Calculated properties

PdHf8As4Te8 [R-3m] by r2SCAN -> net magnetization 0.00 μ_B/atom
La2RuVO6 [P21/c] by r2SCAN -> mean atomic volume 12.2 A^3/atom
AgReO4 [I41/a], (112) surface plane by r²SCAN+rVV10 -> specific surface energy 0.41 J/m2
ZrFe4Si2 [Pnnm] by r2SCAN -> formation energy -0.41 eV atom⁻¹
KAgTeS3 [P21/c] by r²SCAN+rVV10 -> B_0 21 GPa
Fe4Co5 [I4/mmm] by r2SCAN -> mean atomic volume 11.4 A^3/atom
Mg2Pt13Ag5 [R-3m], (0001) surface plane by r2SCAN -> r2SCAN-calculated adsorption energy E_ads for H2O -0.33 eV, r2SCAN-calculated adsorption energy E_ads for NH3 -0.87 eV, ΔE_ad(H2O) − ΔE_ad(NH3) from DFT with r²SCAN 0.54 eV
rhombohedral LaWN3, (10-10) surface plane by r2SCAN -> specific surface energy 1.49 J/m2
Cd6Te5S [P-421m], (110) surface plane by r²SCAN+rVV10 -> specific surface energy 0.39 J/m2
Hf2Ge [I4/mcm] by r2SCAN -> mean atomic volume 19.2 A^3/atom
Pr6Dy9H4O15F11 [Cm], Ca on Dy's site by the study of a defect (r²SCAN, against HSE06's band edges) -> formation energy of the dopant with the Fermi level at midgap 1.18 eV
Ruddlesden-Popper Sr2SnO4 [I4/mmm] by HSE06 -> theoretical band gap E_g 4.51 eV; vs experiment: Sr2SnO4 (Cmce): optical gap = 4.6 eV (roughly, at an unstated temperature, by optical absorption)